Q: What does r2SCAN give for PdSi23O48 (No. 5)?
A: The incompressibility is 37 GPa.

Q: What does r2SCAN give for YFe5Sn (No. 129)?
A: The shear modulus is 45 GPa and the Young modulus is 117 GPa.

Q: What does r2SCAN give for NaSr7Ir4Ta4O24 (No. 1)?
A: The volume per atom is 12.5 Å^3/atom.

Task: estimate the r2SCAN+rVV10 result for CsPd2AlGe (No. 129).
Answer: crystal density 6.55 g cm⁻³, formation energy ΔE_cp relative to the most competing phases 95 meV/atom, cohesive energy E_c 4.03 eV per atom and N(E_F) 0.56 per eV per atom

Q: What does r2SCAN give for the (102) surface of KSn2I4Br (I4/mcm)?
A: The surface energy is 0.09 J m⁻².

Q: What does a search for hops corrected in HSE06 (with a learned potential, which alone relaxed some or all structures) give for orthorhombic perovskite sodium tantalum oxide (No. 62) (ion: O, by: vacancy, directions: 1) (remark: here with no correction for the supercell's size)?
A: The O vacancy migration barrier along the lowest-energy path (HSE06) is 0.52 eV.

Task: estimate the vdW-DF-cx result for BiPdTe (P3m1).
Answer: enthalpy of formation -0.29 eV per atom

Q: What does the RPA on the rivals' mixture (on r2SCAN's orbitals) give for Ti4C3Se (No. 166)?
A: The energy relative to the competing phase assemblage in the random-phase approximation is 62 meV/atom.

Task: estimate the r2SCAN+rVV10 result for HgS8 (No. 1) (non-spin-polarized).
Answer: volume per atom 25.4 Å^3/atom

Q: What does HSE06 give for Zn2SnSiN4 (No. 33)?
A: The calculated VBM–CBM gap is 2.85 eV.

Q: What does r2SCAN+U give for Mg8CdMo15O32 (No. 8)?
A: The crystal density is 5.51 g cm⁻³.

Task: estimate the HSE06 result for Ir2PtIn2S2 (No. 12).
Answer: enthalpy of formation -0.51 eV per atom

Task: estimate the r2SCAN+rVV10 result for KLiO (No. 129).
Answer: net spin moment 0.00 Bohr magnetons per atom

Task: estimate the r2SCAN result for TbFeSi (No. 129) (elements: metals).
Answer: formation energy of the most stable exchange antisite pair 2.17 eV

Task: estimate the r2SCAN result for the (210) surface of Ni2BeAl (Fm-3m) (no spin).
Answer: surface energy 2.34 J m⁻²

Task: estimate the r2SCAN+rVV10 result for CdGeI4 (No. 164).
Answer: volume per atom 35.7 Å^3/atom

Task: estimate the r2SCAN+rVV10 result for the Hg3Bi4Sb2 (010) surface (No. 2) (remark: perhaps lowered by a distortion).
Answer: surface energy 0.40 J m⁻²

Task: estimate the r2SCAN result for the Ag2BiIF4 (100) surface (No. 62).
Answer: ionization potential (IP) 5.94 eV

Task: estimate the LDA result for HfGe (No. 225) (compare: mixture).
Answer: calculated LDA band gap 0.00 eV
When HfGe (Pnma) is measured, the band gap is 0 eV (metallic, no gap).

Q: What does r2SCAN give for PrPdTl (No. 189)?
A: The volume per atom is 24.0 Å^3/atom.
Experimentally, it has a volume of 23.27 Å³/atom (diffraction).

Task: estimate the HSE06 result for GdAg7ZnSn3Te4Se8 (No. 1).
Answer: calculated VBM–CBM gap 0.81 eV

Q: What does r2SCAN+U give for CaNi2O3(O2) (No. 59)?
A: The volume per atom is 12.8 Å^3/atom.

Q: What does HSE06 give for WS2 (P-62c)?
A: The calculated VBM–CBM gap is 1.79 eV.
As measured, WS2 (2H, P63/mmc) has a band gap of 1.35 eV (bulk).

Q: What does r2SCAN give for the NbRh4Ge (001) surface (No. 123) (remark: on the second side of (001), O next to Ge, H to Rh)?
A: The r2SCAN H2O(g) dissociative chemisorption barrier is 0.58 eV, the dissociation barrier of adsorbed H2O (r2SCAN) is 0.79 eV, the E_TS for H2O dissociation in r2SCAN is 0.58 eV and the r²SCAN co-adsorption energy of adjacent H2O fragments is -0.36 eV.

Task: estimate the r2SCAN result for MnAl31O47F (No. 1).
Answer: shear modulus 154 GPa and Young modulus 382 GPa

Task: estimate the r2SCAN result for KTl3V2O7 (No. 143).
Answer: volume per atom 18.0 Å^3/atom

Task: estimate the r2SCAN result for MgZnO2 (No. 33).
Answer: net spin moment 0.00 Bohr magnetons per atom

Task: estimate the r2SCAN result for the Ti3VO6 (0001) surface (No. 148).
Answer: electron work function 3.31 eV

Task: estimate the r2SCAN result for D0c Pt3Al.
Answer: enthalpy of formation -0.73 eV per atom
Experiment gives Pt3Al (P4/mbm) a formation enthalpy of -280 kJ/mol (quoted from the de Boer 1988 and Pretorius 1991 compilations).

Q: What does r2SCAN give for Zr2FeCo5B2 (No. 127)?
A: The incompressibility is 207 GPa.

Task: estimate the r2SCAN+U+rVV10 result for the copper chromate (010) surface (No. 63).
Answer: ionization potential (IP) 8.46 eV

Task: estimate the r2SCAN result for Y2NiZn (No. 38).
Answer: volume per atom 21.8 Å^3/atom